According to revPBE, tetragonal PdMn (space group P4/mmm, #123) has a net magnetic moment μ of 0.00 μB/atom.
According to r2SCAN, Rb2ThF6 (space group P-62m, hexagonal) (at the lattice parameters of K2ThF6) has an elastic stiffness c33 of 158.9 GPa, an elastic stiffness c44 of 25.76 GPa, a Poisson's ratio ν$_H$ in the Hill approximation of 0.349, a longitudinal sound velocity v$_l$ (polycrystalline) of 4.282 km s⁻¹, a S-wave velocity of the polycrystalline material of 2.059 km s⁻¹ and an elastic-constant Debye temperature T$_D$ of 274.6 K.
According to PBE, rhombohedral InGa$_2$AlO$_6$ (space group R3, #146) has an elastic stiffness c33 of 286.9 GPa, an elastic stiffness c44 of 74.13 GPa, a Poisson's ratio ν$_H$ in the Hill approximation of 0.299, a longitudinal sound velocity v$_l$ (polycrystalline) of 7.061 km s⁻¹, a S-wave velocity of the polycrystalline material of 3.779 km s⁻¹ and an elastic-constant Debye temperature T$_D$ of 575.3 K.
At the r2SCAN level, cubic BaNbO$_3$ shows an average volume per atom of 13.8 Å3/atom. Experiment gives BaNbO3 (Pm-3m) a volume of 13.18 Å³/atom (diffraction).
At the PBEsol level, tetragonal CoAgAl (space group I4mm, #107) shows an electronic density of states near the Fermi level (within about 0.2 eV) of 0.479 states/eV per atom, a mean magnitude of the group velocity on the Fermi surface of 4.293 10⁵ m/s, a Hill-averaged shear modulus G$_H$ of 64.33 GPa, a Hill Young's modulus E$_H$ of 168.6 GPa, an elastic stiffness c11 of 223.9 GPa and an elastic stiffness c12 of 107.3 GPa.
At the PBE0@PBE level, monoclinic InGaSnO$_5$ (space group P2/m, #10) shows a calculated bandgap of 3.62 eV.
According to PET-MAD-S 1.6+D3(BJ) (machine-learned potential), spinel trizirconium tetranitride has a Hill-averaged shear modulus G$_H$ of 96.98 GPa, a Hill Young's modulus E$_H$ of 253.7 GPa, an elastic stiffness c11 of 319.5 GPa, an elastic stiffness c12 of 171.1 GPa, an elastic stiffness c44 of 116.0 GPa and a Poisson's ratio ν$_H$ in the Hill approximation of 0.308. In the lab, Zr3N4 (Pnma) shows a Young's modulus of 171.5 GPa (film, mean of five paired hardness and modulus readings).
According to SevenNet-0 (machine-learned potential), rhombohedral Pb$_2$ZrHfO$_6$ (space group R3m, #160) has an average volume per atom of 15.0 Å3/atom.
According to PBEsol, SrSnBi2 (space group I4/mmm) (+1.6% uniaxial strain along [110]) has a length of lattice vector a of 4.875 Å, a c lattice constant of 20.42 Å, a crystallographic density D$_x$ of 8.544 g/cc, a mean nearest-neighbor separation of 3.426 Å, a shortest center-to-vertex distance in the Bi coordination polyhedron of 3.423 Å and a longest Bi bond length in the first coordination shell of 3.605 Å.
According to PBEsol0, trigonal MgZnSSe (space group P3m1, #156) (under uniaxial strain of +1.6% in the [0001] direction, other dimensions fixed) has a calculated lowest direct bandgap of 3.543 eV.
At the PBEsol level, AlGa4 (space group P4/nbm) (on the lattice of InGa4) shows a calculated bandgap of 0.00 eV.
According to PBEsol, ZrSi3C2Ge2 (space group Amm2) (at 10 GPa) has a length of lattice vector a of 3.109 Å, a unit-cell edge length b of 5.943 Å, a c lattice constant of 12.91 Å, a crystallographic density D$_x$ of 4.799 g/cc, a mean nearest-neighbor separation of 2.017 Å and an average Zr-site bond length (2 nearest neighbors) of 2.126 Å.
At the SevenNet-l3i5 (machine-learned potential) level, orthorhombic Pt$_2$NiAg$_2$Cu$_7$ (space group Pmm2, #25) shows a min. optical phonon freq. at Γ (imag. as negative) of 65.73 1/cm.
According to AM05, tetragonal Sr$_2$HfTaO$_6$ (space group I4/m, #87) has an electronic density of states near the Fermi level (within about 0.2 eV) of 0.207 states/eV per atom.
At the WC level, trigonal TiMoN$_2$ (space group P3m1, #156) shows a net magnetic moment μ of 0.00 μB/atom.
At the PBE level, cubic barium boride (space group Pm$\bar{3}$m, #221) shows a min. optical phonon freq. at Γ (imag. as negative) of 183.7 1/cm.
According to PBE, tetragonal BaAl$_2$ZrSe$_6$ (space group I$\bar{4}$2m, #121) has an average volume per atom of 23.9 Å3/atom.
According to PBEsol, trigonal K$_2$NaCl$_3$ (space group P$\bar{3}$m1, #164) ((0001)-plane biaxial strain: +1.5%, cell clamped out of plane) has a min. optical phonon freq. at Γ (imag. as negative) of 72.52 1/cm, a ⟨ε$_∞$⟩ of 2.427, an isotropically averaged refractive index n(λ → ∞) of 1.558 and a refractive index difference n$_e$ − n$_o$ of 0.003.
According to PET-OMAD-S (machine-learned potential), YSc2InN4 (space group P2/m) (+1.2% biaxial strain in the (001) plane) has an average volume per atom of 12.5 Å3/atom.
At the PET-OMat-S (machine-learned potential) level, tetragonal PtNiGeSi (space group P4mm, #99) ((010)-plane biaxial strain: +4.5%, cell clamped out of plane) shows an energy relative to the unstrained structure of 51.70 meV per atom and an average in-plane stress (tensile positive) of 11.41 GPa.
At the HSE06 level, monoclinic TiVSn$_2$S$_8$ (space group C2/m, #12) shows a calculated bandgap of 0.00 eV.
According to PET-OMAD-S+D3(BJ) (machine-learned potential), Sc2Al3BN6 (space group Cm) has an average volume per atom of 10.5 Å3/atom.
According to PBE, hexagonal tungsten mononitride (space group P$\bar{6}$m2, #187) ([11$\bar{2}$0] axis strained uniaxially by +1.5%) has an electronic density of states near the Fermi level (within about 0.2 eV) of 0.519 states/eV per atom, a mean magnitude of the group velocity on the Fermi surface of 6.929 10⁵ m/s, an energy relative to the unstrained structure of 3.562 meV per atom and a tension-positive uniaxial stress of 7.428 GPa.
At the SevenNet-0 (machine-learned potential) level, Sr2HfNbO6 (space group P4/mmm) shows a min. optical phonon freq. at Γ (imag. as negative) of 43.46 1/cm.
According to PBE, rhombohedral PbSi$_6$C$_7$ (space group R3m, #160) has an average volume per atom of 11.5 Å3/atom.
According to PBEsol, B2 TiZn (ε$_{biax}$ = +1.6% in the (001) plane) has a crystallographic density D$_x$ of 6.255 g/cc, a mean nearest-neighbor separation of 2.694 Å, a shortest center-to-vertex distance in the Zn coordination polyhedron of 2.694 Å and a longest Zn bond length in the first coordination shell of 2.694 Å.
According to PBE, cubic Pb$_2$SnTiO$_6$ (space group Fm$\bar{3}$m, #225) (ε$_{biax}$ = -0.75% in the (001) plane) has an electron effective mass of 0.27 m_e.
According to spline MEAM (force field), body-centered cubic elemental tantalum has an average volume per atom of 18.4 Å3/atom. In experiments on it, the volume is 18.01 Å³/atom (diffraction).
At the HSE06@PBE level, 2H-tungsten(IV) selenide (space group P6$_3$/mmc, #194) (ε$_{biax}$ = +1.2% in the (0001) plane) shows a calculated bandgap of 1.25 eV. In the lab, unstrained WSe2 (2H, P63/mmc) shows a band gap of 1.2 eV.
According to PBEsol, tetragonal MgLa$_2$O$_4$ (space group I4/mmm, #139) (+0.75% shear, axes [110] and [001]) has an electron effective mass of 0.55 m_e.
At the non-SCC DFTB (tight binding) level, β-quartz silicon(IV) oxide (ε$_{biax}$ = -2% in the (11$\bar{2}$0) plane) shows an average volume per atom of 12.8 Å3/atom. Measurements on unstrained SiO2 (P6222) find a volume of 13.23 Å³/atom (diffraction).
At the GW (G0W0@PBE) level, orthorhombic MgZnSeTe (space group Pmm2, #25) shows a calculated bandgap of 2.32 eV.